DFT results

r2SCAN, from the Fermi surface run on CrB-type ScSi (Cmcm) finished: mean plasma energy ħω_p = 4.05 eV
r2SCAN+rVV10 run on rhombohedral NaNi2As2 (R-3) finished: enthalpy of formation = -0.29 eV/atom
PBEsol, fully quasi-harmonic run on orthorhombic NiSi (Pnma) finished: full-QHA αV/3 at 300 K (PBEsol) = 9.7 ppm/°C [measured: NiSi (Pnma): linear thermal expansion coefficient 12 10⁻⁶/K (approximate average for polycrystalline thin film)]
r2SCAN, from the optical spectrum run on Li6Cu8Cd15 (R-3m), wavelength: 633, thickness: 10 finished: Drude plasma energy ħω_p = 7.62 eV
DFT-r2SCAN run on KBO2 (Pnma) finished: net magnetic moment μ = 0.00 μ_B/atom
DFT-r2SCAN run on orthorhombic Ce2RuN3 (Immm) finished: volume per atom = 13.9 Å³ per atom
r2SCAN+rVV10 run on Li4Br3(ClO2)3 (Pm) finished: computed energy gap = 1.48 eV
DFT-r2SCAN run on tetragonal LiRhSn4 (I4/mcm) finished: volume per atom = 20.9 Å³ per atom [measured: volume 20.55 Å³/atom (diffraction)]
DFT-r2SCAN run on V2O5 (C2) finished: ε_inf = 5.65, wavenumber of the softest optical phonon = 68 cm^-1, top of the phonon spectrum at Γ with the LO–TO correction applied = 1091 cm^-1, greatest of the three principal refractive indices = 2.63, largest principal Born effective charge of V = 9.38 e [measured: V2O5 (Pmmn): electronic permittivity 4]
DFT-r2SCAN run on rhombohedral Pb2InTaO6 (R3) finished: ρ_calc = 9.65 g/cm^3, ΔE vs. competing phases = 33 meV atom⁻¹, atomization energy per atom = 5.38 eV/atom
optB86b-vdW run on 2H-WSeS (P63mc) finished: volume per atom = 19.2 Å³ per atom
r2SCAN, of the electrons alone, at long wavelengths run on NaBrO2 (P21/c) finished: refractive index n = 1.749, birefringence Δn = 0.326
DFT-r2SCAN run on hexagonal PrPdSb (P63mc) (remark: 4f moments left out) finished: net magnetic moment μ = 0.00 μ_B/atom
DFT-r2SCAN run on trigonal BaAl2Ge2O8 (P-31c) finished: ρ_calc = 4.61 g/cm^3, ΔE vs. competing phases = 18 meV atom⁻¹, atomization energy per atom = 5.73 eV/atom
optB86b-vdW run on tetragonal TaMoN (P4/nmm) finished: net magnetic moment μ = 0.00 μ_B/atom
DFT-HSE06 run on hexagonal KNaLi12S7 (P-6) finished: computed Eg^dir = 4.92 eV
DFT-HSE06 run on monoclinic TiPN3 (Cc) finished: computed energy gap = 3.45 eV
DFT-r2SCAN run on trigonal Ba2Tl3Al (P3m1) finished: enthalpy of formation = -0.42 eV/atom
DFT-r2SCAN run on cubic BaMg2F6 (Fm-3m) finished: ε_inf = 2.11
DFT-HSE06 run on triclinic RbInSi2S6 (P1) finished: computed energy gap = 4.07 eV
DFT-r2SCAN run on cubic ScAuGe (F-43m) finished: volume per atom = 20.2 Å³ per atom [measured: ScAuGe (P63mc): volume 18.34 Å³/atom (diffraction)]
r2SCAN+rVV10 run on tetragonal K3Ba2Sb3 (I-42m) finished: ρ_calc = 3.87 g/cm^3, ΔE vs. competing phases = 36 meV atom⁻¹, atomization energy per atom = 2.83 eV/atom
DFT-r2SCAN run on Bi2SnO5 (Cmc21) finished: enthalpy of formation = -1.41 eV/atom
r2SCAN+rVV10, harmonic run on Y3MgN (Pm-3m), at: R finished: lowest optical phonon frequency ω_opt(Γ) in r2SCAN (< 0 if imaginary) = 119 cm^-1, maximum Γ-point phonon frequency ω_max (r²SCAN, no non-analytic term correction) = 336 cm^-1, minimum r2SCAN phonon frequency at cell-doubling zone-boundary points (negative if imaginary) = -23 cm^-1, frequency of the most unstable phonon mode from r2SCAN (negative, or 0 if all modes are stable) = -23 cm^-1, upper limit of the r2SCAN phonon spectrum = 416 cm^-1, ω_min(R) (r²SCAN, negative if imaginary) = -23 cm^-1
r2SCAN+rVV10 run on monoclinic BaZnB2O5 (C2) finished: ρ_calc = 4.36 g/cm^3, atomization energy per atom = 6.06 eV/atom
DFT-r2SCAN run on tetragonal ThOs2Si2 (I4/mmm) finished: minimum eigenvalue of the electron-phonon resistivity tensor ρe-ph at 300 K = 13.74 uOhm cm
DFT-PBEsol run on LuAu (Cmcm) finished: ρ(300 K) = 23.2 uOhm cm
DFT-r2SCAN run on CuAsCl (P-3m1) finished: total (electronic + ionic) dielectric constant = 8.6
DFT-r2SCAN run on trigonal LiMgGa (P-3m1) finished: enthalpy of formation = -0.12 eV/atom
r2SCAN+rVV10 run on BaZr2SbTe5 (Imm2) finished: volume per atom = 31.1 Å³ per atom
DFT-PBEsol run on orthorhombic La3Al2Si2 (Immm) finished: volume per atom = 24.7 Å³ per atom
r2SCAN+rVV10 run on trigonal Mn3Ge2Te5 (P-3m1) finished: effective hole mass mh* along the direction of largest mass = 0.46 m0, valence-band DOS effective mass = 0.48 m0, energy separation to the next band at the valence band maximum = 0.25 eV, minimum splitting between the top two valence bands near the VBM = 0.01 eV